First-principles data

* BaCu$_{3}$O$_{4}$ (#65): r2SCAN atomic volume 14.9 Å³ per atom; vs expt.: volume = 14.80 Å³/atom (diffraction)
* CsPtF$_{6}$ (#166): PET-MAD-S 1.6 (machine-learned potential) atomic volume 18.4 Å³ per atom
* RbLiTeCl$_{6}$ (#149): HSE06 atomic volume 31.8 Å³ per atom
* NbMoWCrN$_{2}$ (#99): PBEsol atomic volume 11.6 Å³ per atom
* Mo$_{2}$RhNi (#139): r2SCAN atomic volume 13.8 Å³ per atom
* YLuInSc3Pd6 (Imm2): PBEsol atomic volume 18.2 Å³ per atom
* LaOs2Ga2C (P4/mmm): r2SCAN atomic volume 16.2 Å³ per atom
* MgHgZn$_{2}$SeS$_{3}$ (#8): HSE06 atomic volume 22.9 Å³ per atom
* 1T-titanium diselenide: rev-vdW-DF2 atomic volume 21.4 Å³ per atom; vs expt.: volume = 21.60 Å³/atom (diffraction)
* Sn$_{4}$Cd$_{2}$Te$_{5}$S (#65): HISS atomic volume 30.0 Å³ per atom
* Co$_{2}$RhPd$_{12}$ (#12): PBEsol (remark: doubtful: it relaxed to a cell whose proportions differ from the given one's by over 8%) atomic volume 14.1 Å³ per atom
* SrRuO$_{3}$ (SRO) (#194): SevenNet-l3i5 (machine-learned potential) atomic volume 13.1 Å³ per atom; vs expt.: SrRuO3 (Pnma): volume = 12.08 Å³/atom (diffraction)